Computed values

W2O2IBr3 in P1 by DFT-LDA => computed bandgap 0.00 eV
Ag3AuSe2 in R-3m by HSEsol => computed bandgap 2.35 eV [expt.: Ag3AuSe2 (I4132): band gap = 0.9 eV (powder, diffuse reflectance)]
Zr6CN5 in P4/mmm by r2SCAN meta-GGA => phonon-limited in-plane resistivity ρab at 300 K 15.12 μΩ cm, e-ph resistivity at 300 K (I ∥ c) 26.68 μΩ cm, λe-ph 0.651, electron mean free path at 300 K 6.092 nm
Cs4OBrI in I4mm by r2SCAN meta-GGA (remark: without LO-TO splitting) => maximum zone-center phonon frequency (no LO-TO splitting) 208 cm-1
Fe2Pt in Cmmm, same cell size and shape as Fe2Co by HISS => D(E) averaged from about 0.2 eV below to about 0.2 eV above EF 0.247 states/eV per atom, spin polarization around the Fermi energy -14.59 %, maximum atom-resolved spin moment 3.281 Bohr magnetons
BaMgPtGe2 in I-4m2 by PET-OMat-S (machine-learned potential) => average volume per atom 22.6 Å3/atom
Rb2AuCl in Cmcm, +1.2% axial strain in the [010] direction by DFT (PBEsol) => strain energy Es 0.347 meV/atom, uniaxial stress σ (positive in tension) 0.256 GPa
MnVCo6Si4 in C2/m by BLYP => D(E) averaged from about 0.4 eV below to about 0.4 eV above EF 0.751 states/eV per atom, spin polarization around the Fermi energy -1.34 %, maximum atom-resolved spin moment 2.999 Bohr magnetons
SrCuSbF in P4/nmm by r2SCAN meta-GGA => average volume per atom 20.7 Å3/atom
LiScSTe in Cc by r2SCAN meta-GGA => ΔHf -1.52 eV atom⁻¹
TaPd5 in C2/m by r2SCAN+rVV10 => ΔHf -0.41 eV atom⁻¹
BaVNiAs2 in I-4m2 by PBEsol+DMFT => largest screened d-shell local moment in the paramagnetic phase 1.041 Bohr magnetons, max. instantaneous d moment 2.139 Bohr magnetons, quasiparticle mass enhancement factor m*/mb 2.043